Simulation summary

Task: estimate the r2SCAN result for a Mg3Ag2Li3Na4Te8(10-1) slab (P1).
Answer: surface energy 0.30 J/m2

Task: estimate the r2SCAN result for TiC (P63/mmc).
Answer: density 4.81 g/cm³, energy above competing phases 151 meV/atom, cohesive energy 6.97 eV/atom and states at Fermi level 0.21 per eV per atom
As measured, TiC (Fm-3m) has a cohesive energy of 328 kcal/mol, or 7.11 eV per atom. As measured, TiC (cubic, Fm-3m) has a density of 4.94 g/cm³ (single crystal, 298 K).

Task: estimate the r2SCAN result for ZnMg26S27 (F-43m).
Answer: electrons' distance to the next band at their edge 1.01 eV, holes' least distance to the next band, among the states near their edge 0.00 eV, hole mass in the lightest direction 2.14 mₑ, hole mass in the heaviest direction 2.14 mₑ, distance from the holes' edge to the other spin's 0.00 eV and holes' distance to the next band at their edge 0.00 eV

Q: What does derived from HSE06, and from the study of self-trapping (r²SCAN+rVV10, with the carrier's self-interaction removed) give for Rb4P2S6 (P2_1/c)?
A: The calculated band gap less the depth of the self-trapped hole's level is 2.82 eV.

Task: estimate the r2SCAN result for MnWTiZr3Ge3 (Immm).
Answer: net moment 0.02 μB/atom

Q: What does HSE06 give for Rb2GdLuO4 (P2/m)?
A: The largest atomic moment is 6.88 μB, the magnetisation is 0.00 T and the lead of parallel spins over the best other order is -1 meV per magnetic atom.

Task: estimate the G₀W₀@r²SCAN (with r²SCAN's spin-orbit coupling added) result for Be3HgTe4 (P-4m2).
Answer: calculated least direct gap by G0W0 with spin-orbit coupling 2.42 eV and calculated excess of the least direct gap over the band gap by G0W0 with spin-orbit coupling 0.59 eV

Q: What does r²SCAN+U give for delafossite copper aluminum dioxide (R-3m)?
A: The volume is 9.9 Å³/atom.
Experiment gives CuAlO2 (R-3m) a volume of 10.04 Å³/atom (diffraction).